| Formula | Symmetry | Case | Method | Mean atomic volume [A^3/atom] | experiment |
|---|---|---|---|---|---|
| In4PAs2Sb | P-42m | - | PET-OMAD-S (machine-learned potential) | 29 | - |
| SnNa₂TeO₆ | R3, #146 | -1% uniaxial strain along [0001] | MACE-MPA-0 (machine-learned potential) | 14 | unstrained SnNa2TeO6 (P21/c): volume = 11.35 Å³/atom (diffraction) |
| Cu₄RhNb | F4̄3m, #216 | at 9 GPa | HSE12 | 12 | - |
| Cs2MoOBr5 | I4mm | - | DFT-r2SCAN | 35 | - |
| SnAu₄SiS₆ | Cm, #8 | - | r2SCAN+SOC | 25 | - |
| Al₅Ga₃Sr₂ | P4̄m2, #115 | - | GAM | 21 | - |
| InS | Pnnm, #58 | -1% biaxial strain in the (100) plane | N12 | 25 | unstrained InS (Pnnm): volume = 23.29 Å³/atom (diffraction) |
| SnHf₃O₈ | P4̄3m, #215 | - | DFT-r2SCAN | 11 | - |
| AlNi₂W | P6₃/mmc, #194 | - | WC | 13 | - |
| MgHfPd2 | Fm-3m | +3% biaxial strain in the (111) plane | DFT-PBEsol | 17 | - |
| Sn₆S₅Se | P3̄m1, #164 | - | r2SCAN+SOC | 25 | - |
| In₂Zn₂Zr₃Hf | I4mm, #107 | - | DFT-r2SCAN | 20 | - |